First-principles data

- Ta<sub>2</sub>GaGe in R3m, rhombohedral: r2SCAN (remark: without LO-TO splitting) highest-frequency Γ mode without LO–TO splitting 243 cm-1
- BaTa<sub>2</sub>O<sub>6</sub> in Pbam, orthorhombic: PET-OMat-S+D3(BJ) (machine-learned potential) (remark: without LO-TO splitting) highest-frequency Γ mode without LO–TO splitting 826 cm-1
- Ca<sub>2</sub>SiO<sub>4</sub> in Fddd, orthorhombic: MACE-MPA-0 (machine-learned potential) (remark: without LO-TO splitting) highest-frequency Γ mode without LO–TO splitting 882 cm-1
- BiTeF in P3m1, +0.8% uniaxial strain along [11-20]: SevenNet-0+D3(BJ) (machine-learned potential) (remark: doubtful: it relaxed to a cell whose proportions differ from the given one's by over 8%; without LO-TO splitting) highest-frequency Γ mode without LO–TO splitting 171 cm-1
- BaAgSn<sub>3</sub> in I4mm, tetragonal: PET-OMat-S (machine-learned potential) (remark: without LO-TO splitting) highest-frequency Γ mode without LO–TO splitting 154 cm-1
- MoCo<sub>3</sub>Si<sub>4</sub> in R3, rhombohedral: r2SCAN (remark: without LO-TO splitting) highest-frequency Γ mode without LO–TO splitting 455 cm-1
- K<sub>2</sub>CdSiS<sub>4</sub> in C2, monoclinic: r2SCAN (remark: without LO-TO splitting) highest-frequency Γ mode without LO–TO splitting 507 cm-1
- Fe3Al in Fm-3m: HSE06 (remark: without LO-TO splitting) highest-frequency Γ mode without LO–TO splitting 295 cm-1
- S in Cmme, orthorhombic, at 8 GPa: rev-vdW-DF2 (remark: without LO-TO splitting) highest-frequency Γ mode without LO–TO splitting 731 cm-1; vs experimental value: S (Fddd) at ambient pressure: highest zone-centre phonon 476.8 cm⁻¹ (vibrational spectroscopy below 20 K)
- α-B<sub>6</sub>O, at 2 GPa: r2SCAN (remark: without LO-TO splitting) highest-frequency Γ mode without LO–TO splitting 1170 cm-1
- BaBi<sub>2</sub>ZrO<sub>6</sub> in R-3, rhombohedral: PBEsol (remark: without LO-TO splitting) highest-frequency Γ mode without LO–TO splitting 625 cm-1
- LiSi2As3 in Imm2, on the lattice of LiSi2P3: r2SCAN (remark: without LO-TO splitting) highest-frequency Γ mode without LO–TO splitting 515 cm-1
- LaAu<sub>2</sub>Si<sub>2</sub> in I4/mmm, tetragonal: HSE06 (remark: without LO-TO splitting) highest-frequency Γ mode without LO–TO splitting 418 cm-1
- A15 Mo<sub>3</sub>Sn, +0.8% biaxial strain in the (110) plane: r2SCAN (remark: without LO-TO splitting) highest-frequency Γ mode without LO–TO splitting 240 cm-1
- ordered SnS<sub>0.4</sub>Te<sub>0.6</sub> in Cm, monoclinic, -1% biaxial strain in the (001) plane: PBEsol (remark: without LO-TO splitting) highest-frequency Γ mode without LO–TO splitting 207 cm-1
- SrIn<sub>2</sub>O<sub>4</sub> in Pnma, orthorhombic: r2SCAN (remark: without LO-TO splitting) highest-frequency Γ mode without LO–TO splitting 604 cm-1